rhombohedral Bi2Se3, at 6 GPa by PBE+D3 (remark: without LO-TO splitting) => maximum zone-center phonon frequency (no LO-TO splitting) 199 cm^-1; vs measured: Bi2Se3 (rhombohedral, R-3m) at ambient pressure: highest zone-centre phonon 174 cm⁻¹ (Raman spectroscopy)
C40 MoSi2, +3% biaxial strain in the (0001) plane by PBEsol (remark: without LO-TO splitting) => maximum zone-center phonon frequency (no LO-TO splitting) 423 cm^-1; vs measured: unstrained MoSi2 (I4/mmm): highest zone-centre phonon 440 cm⁻¹ (Raman scattering)
NiAs-type MnSe, +1% biaxial strain in the (0001) plane by PET-OMat-S (machine-learned potential) (remark: without LO-TO splitting) => maximum zone-center phonon frequency (no LO-TO splitting) 189 cm^-1
FePtNi6 (space group #25) by EAM (force field) (remark: without LO-TO splitting) => maximum zone-center phonon frequency (no LO-TO splitting) 307 cm^-1
Al2PAs (space group P-4m2), -1% uniaxial strain along [110] by PBEsol (remark: without LO-TO splitting) => maximum zone-center phonon frequency (no LO-TO splitting) 440 cm^-1
OsSe2 (space group Pnnm) by PBEsol (remark: without LO-TO splitting) => maximum zone-center phonon frequency (no LO-TO splitting) 309 cm^-1
rock salt ZrN by PBE (remark: without LO-TO splitting) => maximum zone-center phonon frequency (no LO-TO splitting) 480 cm^-1
Ca2ZrSnO6 (space group Pmm2) by rigid-ion Morse (force field) (remark: without LO-TO splitting) => maximum zone-center phonon frequency (no LO-TO splitting) 968 cm^-1
YTaB4 (space group #47) by PET-OMAD-S (machine-learned potential) (remark: without LO-TO splitting) => maximum zone-center phonon frequency (no LO-TO splitting) 841 cm^-1
Ga2TeSe (space group P-6m2), -1.2% biaxial strain in the (0001) plane by PBE+D3(BJ) (remark: without LO-TO splitting) => maximum zone-center phonon frequency (no LO-TO splitting) 296 cm^-1
Rh2O3 (space group R-3c), +2% biaxial strain in the (0001) plane by PET-OMat-S (machine-learned potential) (remark: without LO-TO splitting) => maximum zone-center phonon frequency (no LO-TO splitting) 574 cm^-1
Sc2ReO5 (space group #85) by r2SCAN+D3(BJ) (remark: without LO-TO splitting) => maximum zone-center phonon frequency (no LO-TO splitting) 828 cm^-1